* Zr3PdPt2Zn3In3 (Imm2): HSEsol volume per atom 17.4 Å^3/atom
* delta′-Ti2N (I41/amd), -1% biaxial strain in the (001) plane: HSE volume per atom 12.2 Å^3/atom [expt.: unstrained Ti2N (I41/amd): volume = 12.58 Å³/atom (diffraction)]
* NbMn4In (F-43m): r²SCAN volume per atom 16.9 Å^3/atom
* Al7P4Sb3 (R3m): HISS volume per atom 23.8 Å^3/atom
* palladium diantimonide (Pnnm), -2.4% [010] uniaxial strain: SCAN volume per atom 23.2 Å^3/atom [expt.: unstrained PdSb2 (Pa-3): volume = 22.45 Å³/atom (diffraction)]
* NbS2IBr (P-1): r2SCAN+D3(BJ)-ATM volume per atom 26.9 Å^3/atom
* MnIrPtAl (F-43m): HSE volume per atom 14.2 Å^3/atom
* L12 Cu3Ag (Pm-3m): PET-MAD-S 1.6 (machine-learned potential) volume per atom 13.0 Å^3/atom
* dry ice (carbon dioxide): HSE06+D3 (remark: doubtful: two programs disagree under rVV10) volume per atom 15.1 Å^3/atom [expt.: volume = 14.82 Å³/atom (150 K, diffraction)]
* Rb2TlTaSe4 (I-42m): r2SCAN+D3(BJ)-ATM volume per atom 33.6 Å^3/atom
* InAl3P2As2 (Amm2): PET-OMat-S (machine-learned potential) volume per atom 23.5 Å^3/atom
* Si2CGe (Fmm2): GFN1-xTB (tight binding) volume per atom 17.8 Å^3/atom